Within HSEsol, orthorhombic MoRuCoAl (Pmmm, No. 47) (remark: without LO-TO splitting) is found to have a highest optical phonon frequency at Γ of 364 1/cm.
Pb3Cd2Se5 (R-3m) was studied in SevenNet-0 (machine-learned potential) (remark: without LO-TO splitting), where its highest optical phonon frequency at Γ equals 154 1/cm.
cubic hafnium(IV) silicate (HfSiO₄) (F4̄3m, No. 216) (+2.4% [110] uniaxial strain, lateral dimensions fixed) was studied in DFT (r2SCAN) (remark: without LO-TO splitting), where its highest optical phonon frequency at Γ equals 1048 1/cm. In the lab, unstrained HfSiO4 (I41/amd) shows a highest zone-centre phonon of 1022 cm⁻¹ (powder, Raman spectroscopy).
rhombohedral Ca₂Ir₃Pb (R3̄m, No. 166) was studied in MACE-MPA-0 (machine-learned potential) (remark: without LO-TO splitting), where its highest optical phonon frequency at Γ equals 192 1/cm.
Within PET-OMat-S (machine-learned potential), tetragonal ScVFe₂C (P4/mmm, No. 123) (remark: without LO-TO splitting) is found to have a highest optical phonon frequency at Γ of 642 1/cm.
Within EAM (force field), tetragonal Ni₄Ag (I4/m, No. 87) (remark: without LO-TO splitting) is found to have a highest optical phonon frequency at Γ of 245 1/cm.
tetragonal Hf₃RuRh₂ (P4/mmm, No. 123) was studied in MACE-MPA-0 (machine-learned potential) (remark: without LO-TO splitting), where its highest optical phonon frequency at Γ equals 159 1/cm.
Within DFT (PBEsol), tetragonal Sc₂TiIn (P4/mmm, No. 123) (remark: without LO-TO splitting) is found to have a highest optical phonon frequency at Γ of 236 1/cm.
Within SevenNet-0+D3(BJ) (machine-learned potential), orthorhombic SPF₃ (Pnma, No. 62) (remark: doubtful: it relaxed to a cell whose proportions differ from the given one's by over 8%; without LO-TO splitting) is found to have a highest optical phonon frequency at Γ of 777 1/cm.
Within DFT (r2SCAN), orthorhombic Fe₂Pt₇ (Fmmm, No. 69) (remark: without LO-TO splitting) is found to have a highest optical phonon frequency at Γ of 223 1/cm.
Within SevenNet-0 (machine-learned potential), IrMo7 (Fm-3m) (remark: without LO-TO splitting) is found to have a highest optical phonon frequency at Γ of 139 1/cm.
tetragonal Sc₅Fe₄Pd (P4/mmm, No. 123) was studied in MACE-MPA-0 (machine-learned potential) (remark: doubtful: it relaxed to a cell whose proportions differ from the given one's by over 8%; without LO-TO splitting), where its highest optical phonon frequency at Γ equals 223 1/cm.
CsCa2BiO5 (Immm) was studied in MACE-MPA-0 (machine-learned potential) (remark: without LO-TO splitting), where its highest optical phonon frequency at Γ equals 604 1/cm.
orthorhombic Co₂PtPdNi₄ (Pmm2, No. 25) was studied in MACE-MPA-0 (machine-learned potential) (remark: without LO-TO splitting), where its highest optical phonon frequency at Γ equals 243 1/cm.
La4SbP2S (P2/m) was studied in PET-OMAD-S (machine-learned potential) (remark: without LO-TO splitting), where its highest optical phonon frequency at Γ equals 242 1/cm.
orthorhombic Pd₃Ni₅ (Cmmm, No. 65) was studied in SevenNet-l3i5 (machine-learned potential) (remark: without LO-TO splitting), where its highest optical phonon frequency at Γ equals 235 1/cm.
tetragonal HfAlN (P4/nmm, No. 129) was studied in PET-OMat-S (machine-learned potential) (remark: without LO-TO splitting), where its highest optical phonon frequency at Γ equals 465 1/cm.
Within MACE-MPA-0 (machine-learned potential), CoNi2Al8 (P-1) (remark: without LO-TO splitting) is found to have a highest optical phonon frequency at Γ of 381 1/cm.
rhombohedral Au₃Cu₂ (R3̄m, No. 166) was studied in EAM (force field) (remark: without LO-TO splitting), where its highest optical phonon frequency at Γ equals 192 1/cm.
Within r²SCAN+D3(BJ), C2H4Sb4 (Cc) (at 3 GPa) (remark: without LO-TO splitting) is found to have a highest optical phonon frequency at Γ of 3036 1/cm.
Within PET-OMat-S (machine-learned potential), tetragonal NiCu₄Ag₄ (I4/mmm, No. 139) (remark: without LO-TO splitting) is found to have a highest optical phonon frequency at Γ of 202 1/cm.
Within hybrid DFT (HSE06), MgRuGa (Amm2) (remark: without LO-TO splitting) is found to have a highest optical phonon frequency at Γ of 371 1/cm.
tetragonal Co₂AgAl (P4/mmm, No. 123) was studied in EAM (force field) (remark: without LO-TO splitting), where its highest optical phonon frequency at Γ equals 301 1/cm.
MgHgBeS3 (P3m1) was studied in DFT (PBEsol) (remark: without LO-TO splitting), where its highest optical phonon frequency at Γ equals 615 1/cm.